DFT results

DFT-PBEsol run on Al2In2PAs3 in R3m, +1.12% [1-100]/[11-20] shear strain finished: energy relative to the unstrained structure = 0.359 meV atom⁻¹, shearing stress = 0.415 GPa
rev-vdW-DF2 run on GaInS2 in R3m finished: calculated energy gap = 0.79 eV
PET-OMat-S (machine-learned potential) run on SnZn3Te4 in I-42m finished: volume = 33.4 Å3/atom
hybrid DFT (HSE06) run on W3Mo5 in P4/mmm finished: calculated energy gap = 0.00 eV
optB86b-vdW run on AlGa2NSb2 in Imm2 finished: enthalpy of formation = -0.16 eV per atom
hybrid DFT (HSE06) run on Pb2CdSTe2 in P-3m1 finished: calculated energy gap = 0.78 eV
MS-B86bl run on WV3 in Cmcm finished: volume = 13.9 Å3/atom
DFT-PBEsol run on Ag8Cr in I4/mmm finished: min. optical phonon freq. at Γ (imag. as negative) = 94.81 cm-1
r²SCAN+D3(BJ) run on Pd3TeS2Se3 in P3m1 finished: min. optical phonon freq. at Γ (imag. as negative) = 33.40 cm-1
DFT-PBEsol run on wurtzite InP in P6_3mc, under biaxial strain of -2.4% in the (11-20) plane, other dimensions fixed (remark: without LO-TO splitting) finished: highest Γ-point phonon frequency = 351 cm-1; vs measured: InP (F-43m): highest zone-centre phonon = 304 cm⁻¹ (at room temperature, by Raman scattering, on a single crystal)
GLLB-SC run on BiSbTe2I2 in Pm finished: calculated lowest direct bandgap = 1.813 eV
r²SCAN+SOC run on PbVO2 in R-3m, +3% uniaxial deformation along [1-100] finished: net magnetic moment μ = 0.46 μB/atom
MACE-MPA-0 (machine-learned potential) run on NiPt2Fe in P4/mmm finished: volume = 13.8 Å3/atom
hybrid DFT (HSE06) run on LaRbS2 in P-3m1 finished: calculated energy gap = 3.61 eV; vs measured: LaRbS2 (R-3m): band gap = 3.84 eV (doped, band edge in photoluminescence excitation)
optB88-vdW run on AgAsN2 in I-42d finished: elastic constant C44 = 48.37 GPa, highest phonon frequency at q = 0 for the cell used in the calculation = 713.9 cm-1, Hill-averaged Poisson ratio = 0.349, isotropic aggregate VP = 5.137 km/s, isotropic aggregate VS = 2.475 km/s, θD from the mean sound velocity = 348.3 K
r²SCAN+D3(BJ) run on GaPSiTe in P3m1 finished: electron effective mass = 0.28 m_e